According to r²SCAN, ScPd6O8 (Fm-3m) has a plasma frequency of 1.5 eV, a square root of the mean-square Fermi velocity of 0.15 ×10⁶ m/s, a DOS at E_F summed over both spin channels of 0.56 per eV per atom, an electron–phonon coupling constant λ of 0.13, a transport e-ph coupling strength (λ_tr) of 0.16 and a λ_tr-weighted median phonon energy of 14 meV. As measured, PdTe (P63/mmc) has an electron–phonon coupling constant of 0.7 (polycrystal, by McMillan's formula, McMillan formula from Tc and a Debye temperature of 200 K). According to PBEsol + SOC, hexagonal PdTe has a plasma frequency of 5.5 eV, a square root of the mean-square Fermi velocity of 0.59 ×10⁶ m/s, a DOS at E_F summed over both spin channels of 0.70 per eV per atom, an electron–phonon coupling constant λ of 0.71, a transport e-ph coupling strength (λ_tr) of 0.76 and a λ_tr-weighted median phonon energy of 9.8 meV. According to r²SCAN, Ti2Ge3Si (Pmma) has a plasma frequency of 3.0 eV, a square root of the mean-square Fermi velocity of 0.46 ×10⁶ m/s, a logarithmic moment ω_ln of the Eliashberg function of 25 meV, an Allen–Dynes root-mean-square phonon frequency ω_2 of 29 meV, an electron-phonon coupling constant λ times mean square phonon energy of 160 meV² and an energy below which phonons contribute 50% of the EPC constant λ of 30 meV. According to PBEsol, AlGaMn2 (Pmmm) has a plasma frequency per spin channel of 2.8 eV, a N(E_F) per spin of 0.22 per eV per atom, an electron–phonon coupling constant λ for each spin channel of 0.24 and a transport electron-phonon coupling constant for each spin channel of 0.25. At the PBEsol + SOC level, IrCaSi3 (I4mm) shows a ħω_p,a of 4.1 eV and a plasma frequency ω_p along c of 4.7 eV. According to r²SCAN, CoWP2 (P6_3/mmc) has a plasma frequency of 4.5 eV, a square root of the mean-square Fermi velocity of 0.46 ×10⁶ m/s, a DOS at E_F summed over both spin channels of 0.48 per eV per atom, an electron–phonon coupling constant λ of 0.45, a transport e-ph coupling strength (λ_tr) of 0.50 and a λ_tr-weighted median phonon energy of 19 meV. According to r²SCAN, SnNi2Pr2 (Immm) has a ħω_p,a of 3.5 eV, a plasma frequency along the b axis of 3.0 eV and a plasma frequency ω_p along c of 3.0 eV. According to r²SCAN, AlTi2N (R3m) has a plasma frequency of 3.9 eV, a square root of the mean-square Fermi velocity of 0.42 ×10⁶ m/s, a DOS at E_F summed over both spin channels of 0.43 per eV per atom, an electron–phonon coupling constant λ of 0.27, a transport e-ph coupling strength (λ_tr) of 0.29 and a λ_tr-weighted median phonon energy of 34 meV.